With HSE06@PBE, we obtain for ZnCdMg2O4 in Pm, monoclinic (-0.8% biaxial strain in the (001) plane) a calculated lowest direct bandgap of 2.682 eV.
Calculations on hafnium titanate (HfTiO4) in Pmmn, orthorhombic with DFT (PBEsol) yield a calculated lowest direct bandgap of 2.243 eV.
With DFT-LDA, we obtain for Sn2YRbO6 in I-42m, tetragonal (on the lattice of CsYSn2O6) a calculated lowest direct bandgap of 0.871 eV.
With mBJ, we obtain for GeSb2S4 in R3m, rhombohedral (+3% uniaxial strain along [11-20]) a calculated lowest direct bandgap of 0.197 eV.
Calculations on AlInO3 in R32, rhombohedral with HSE06@PBE yield a calculated lowest direct bandgap of 4.205 eV.
Calculations on YScAlN3 in P3m1 (-2.4% uniaxial strain along [1-100]) with HSE06 hybrid DFT yield a calculated lowest direct bandgap of 2.473 eV.
Calculations on an ultrathin sheet of molybdenum(IV) selenide (MoSe2) with DFT (PBE) yield a calculated lowest direct bandgap of 1.450 eV.
Calculations on MoSTe in R3m (-2.4% biaxial strain in the (0001) plane, other dimensions held) with GW (G0W0@PBE) yield a calculated lowest direct bandgap of 1.600 eV.
Calculations on cubic strontium titanium trioxide in Pm-3m, cubic with GW (G0W0@PBEsol) yield a calculated lowest direct bandgap of 3.704 eV. In the lab, SrTiO3 (Pm-3m) shows a smallest direct gap of 3.75 eV (cubic perovskite, Γ-Γ).
With PBE0, we obtain for wurtzite cadmium(II) telluride (+2.25% shear strain between [0001] and [1-100]) a calculated lowest direct bandgap of 1.938 eV. In experiments on CdTe (P63mc), the band gap is 1.47 eV (film, UV-Vis absorption).
With HSE06 hybrid DFT, we obtain for alpha-caesium chloride in Pm-3m, cubic a calculated lowest direct bandgap of 6.697 eV. Experiment gives it a band gap of 8.2 eV.
With GLLB-SC, we obtain for Al2GaBN4 in P3m1, trigonal (at 9 GPa) a calculated lowest direct bandgap of 5.626 eV.
With HSE06 hybrid DFT, we obtain for ScBN2 in P3m1, trigonal (on the lattice of AlBN2) a calculated lowest direct bandgap of 2.864 eV.
Calculations on GeSnS2 in P4mm (at 2 GPa) with rev-vdW-DF2 (remark: doubtful: the gap is so narrow that the bands may be crossed or inverted) yield a calculated lowest direct bandgap of 0.392 eV.
Calculations on TaBiSr2O6 in Amm2, orthorhombic (+4.5% shear strain between [001] and [100]) with r2SCAN meta-GGA yield a calculated lowest direct bandgap of 1.976 eV.
With HSE06 hybrid DFT, we obtain for Sc4GeO8 in C2/m a calculated lowest direct bandgap of 5.316 eV.
With GW (G0W0@PBE), we obtain for Hf2ZrTiO8 in P-42m (+2.4% biaxial strain in the (001) plane) a calculated lowest direct bandgap of 5.119 eV.
With GFN1-xTB (tight binding), we obtain for AlB7N8 in Fmm2 (at 1 GPa) a calculated lowest direct bandgap of 2.357 eV.
With DFT (PBEsol), we obtain for AlGaO3 in R32, rhombohedral (+1.5% biaxial strain in the (0001) plane) a calculated lowest direct bandgap of 3.818 eV. As measured, AlGaO3 (alloy, R-3c) has a band gap of 6.45 eV (film, XPS energy-loss onset).
Calculations on SrCa3F8 in Pm-3m (+3% uniaxial strain along [111]) with HSE06@PBE yield a calculated lowest direct bandgap of 9.245 eV.
With GLLB-SC, we obtain for Cu2InAlSe4 in P-3m1 (+0.75% uniaxial strain along [11-20]) a calculated lowest direct bandgap of 1.572 eV.
Calculations on cubic indium digermanate (+3.6% biaxial strain in the (001) plane) with HSE06@PBE yield a calculated lowest direct bandgap of 2.305 eV. Experiment gives unstrained In2Ge2O7 (C2/m) a band gap of 4.43 eV.
With HSE06@PBE, we obtain for Zn3SeTe2 in P3m1, trigonal (-1% biaxial strain in the (0001) plane) a calculated lowest direct bandgap of 1.455 eV.
With vdW-DF-cx, we obtain for SnO2 in Pbca (on the lattice of TiO2) a calculated lowest direct bandgap of 1.401 eV. As measured, unstrained SnO2 (tetragonal, P42/mnm) has a band gap of 3.6 eV.